{"compound": "(010) NiSi2Zr2 surface", "space_group": "C2/m, #12", "system": "7.7 Å thick layer", "method": "r²SCAN", "electronic DOS in a window of about ±0.2 eV centered on the Fermi energy [states/eV per atom]": 0.672}
{"compound": "(100) LaMg2Pd surface", "space_group": "Cmcm, #63", "system": "10.7 Å thick layer", "method": "HSE06", "calculated bandgap [eV]": 0.00}
{"compound": "BeMg6S8Zn", "space_group": "Amm2, #38", "method": "SG4", "remark": "doubtful", "hole effective mass m_h* harmonically averaged over directions [mₑ]": 0.615}
{"compound": "C2Mg", "space_group": "P42/mnm, #136", "method": "r²SCAN+rVV10", "mean atomic volume [Å3/atom]": 12.6}
{"compound": "CaO4Ti2", "space_group": "Cmcm, #63", "system": "Sn replacing Ti, on 1 of 12 sublattice sites", "method": "r²SCAN+SOC", "electronic DOS in a window of about ±0.4 eV centered on the Fermi energy [states/eV per atom]": 0.392}
{"compound": "AuBi2Ni", "space_group": "P-3m1, #164", "system": "neutral antisite Au on the Ni sublattice, supercell of 36 atoms", "method": "r²SCAN", "remark": "doubtful", "electronic DOS in a window of about ±0.4 eV centered on the Fermi energy [states/eV per atom]": 0.449}
{"compound": "(001) AsGaMg surface", "space_group": "C2, #5", "system": "15.0 Å thick layer", "method": "HSE06", "remark": "doubtful: it includes the strain energy of another functional's geometry", "specific surface energy [J/m^2]": 0.34}
{"compound": "anticotunnite Mg2Si", "method": "PBEsol", "mean atomic volume [Å3/atom]": 19.4, "measured": "Mg2Si (Fm-3m): volume = 21.22 Å³/atom (diffraction)"}
{"compound": "O3S5Sc4Sr2", "space_group": "Amm2, #38", "method": "MACE-MPA-0 (machine-learned potential)", "ΔH_f [eV/atom]": -2.43}
{"compound": "Hf2Si2Ta", "system": "(100) slab, around 14 Å in thickness, indices relative to the ordered structure's axes", "method": "HSE06", "electronic DOS in a window of about ±0.2 eV centered on the Fermi energy [states/eV per atom]": 0.492}
{"compound": "Co2Ge2NiPd", "space_group": "P3m1, #156", "method": "PBEsol", "lowest q = 0 optical phonon frequency ν_opt (minus sign if imaginary) [cm⁻¹]": 116.5}
{"compound": "In4P3Sb", "space_group": "Pmm2", "system": "Si substituting for In (next to 2 P and 2 Sb), 1 in 16", "method": "LDA", "remark": "doubtful: it includes the strain energy of another functional's geometry", "substitutional energy [eV]": 0.98}
{"compound": "Al2B3Ga2InP8", "space_group": "P2, #3", "method": "r²SCAN", "average distance from Ga to its 4 nearest neighbors [Å]": 2.330, "average distance from In to its 4 nearest neighbors [Å]": 2.466}
{"compound": "(100) ordered Cd0.6Zn0.4S surface", "space_group": "C2, #5", "system": "13.4 Å thick layer", "method": "PBEsol", "specific surface energy [J/m^2]": 0.87}
{"compound": "(10-10) Ta4W5 surface", "space_group": "P-3m1, #164", "system": "3.9 Å thick layer", "method": "r²SCAN", "mean NN distance [Å]": 2.527, "slab thickness d between the centres of the outermost atoms [Å]": 2.456, "minimum interatomic distance [Å]": 2.329}
{"compound": "Ag2AlCu4", "space_group": "R3m, #160", "system": "Ni replacing Cu (site 3 of 4), with 6.25% nickel", "method": "SG4", "electronic DOS in a window of about ±0.4 eV centered on the Fermi energy [states/eV per atom]": 0.316}